At the DFT-r2SCAN level, tetragonal SnCdS$_{2}$ (P4/mmm, No. 123) (remark: without LO-TO splitting) shows a maximum zone-center phonon frequency (no LO-TO splitting) of 191 cm^-1. According to PET-OMat-S (machine-learned potential), rhombohedral ScBi$_{2}$FeO$_{6}$ (R3, No. 146) (+0.75% uniaxial strain along [0001]) (remark: not the ground state; without LO-TO splitting) has a maximum zone-center phonon frequency (no LO-TO splitting) of 628 cm^-1. At the CHGNet 0.3.0 (machine-learned potential) level, rhombohedral Fe$_{3}$SbO$_{7}$ (R3m, No. 160) (remark: without LO-TO splitting) shows a maximum zone-center phonon frequency (no LO-TO splitting) of 712 cm^-1. At the DFT-PBE level, hexagonal HCdOCl (P6$_{3}$mc, No. 186) (remark: without LO-TO splitting) shows a maximum zone-center phonon frequency (no LO-TO splitting) of 3646 cm^-1. At the PET-OMat-S (machine-learned potential) level, FeNi3S8 (R-3) (remark: without LO-TO splitting) shows a maximum zone-center phonon frequency (no LO-TO splitting) of 409 cm^-1. As measured, ZnO (P63mc) has a highest zone-centre phonon of 552 cm⁻¹ (the silent B1 mode, at 10 K, by inelastic neutron scattering, on a single crystal). At the DFT-PBEsol level, B4 ZnO (+1% uniaxial strain along [11-20]) (remark: without LO-TO splitting) shows a maximum zone-center phonon frequency (no LO-TO splitting) of 530 cm^-1. According to DFT-r2SCAN, cubic ordered Cs$_{0.5}$K$_{0.5}$ (Pm$\bar{3}$m, No. 221) (-1% biaxial strain in the (001) plane) (remark: without LO-TO splitting) has a maximum zone-center phonon frequency (no LO-TO splitting) of 54 cm^-1. According to DFT-PBEsol, MgSc$_{2}$S$_{4}$ thiospinel (started as I41/amd) (remark: without LO-TO splitting) has a maximum zone-center phonon frequency (no LO-TO splitting) of 364 cm^-1.